First-principles data

BiMnO4 (I4_1/amd), udud magnetic order; LDA+U; largest on-site spin moment 1.572 μ_B; energy relative to the ferromagnetically initialized state 34.94 meV per Mn atom
FeMnGe (Pmmn), 4 GPa; DFT-LDA; net spin moment 1.6 μ_B/atom
PuF3 (P6_3/m); DFT (PBEsol); V/N 15 Å³ per atom
InTe-II, +1% [110] uniaxial strain; HSE03; theoretical VBM–CBM gap 0.0 eV; vs experiment: unstrained InTe (I4/mcm): band gap 0.22 eV (polycrystal, optical absorption)
TiAl2N3 (Cmmm); HSE06 hybrid DFT; average DOS within approximately ±0.4 eV of the Fermi level 0.129 states/eV per atom
PSF3 (Pmn21), at 6 GPa; HSE06+D3; V/N 14 Å³ per atom
Al4ScY3 (Im-3m); r2SCAN meta-GGA; average DOS within approximately ±0.2 eV of the Fermi level 0.354 states/eV per atom
C2N4O4S3 (C2/c), (001)-plane biaxial strain: -3%; r2SCAN+D3(BJ); hole effective mass mh* harmonically averaged over directions 3.335 mₑ; ΔE vs. the undeformed cell 2.518 meV atom⁻¹; avg. in-plane stress (+ = tension) -1.007 GPa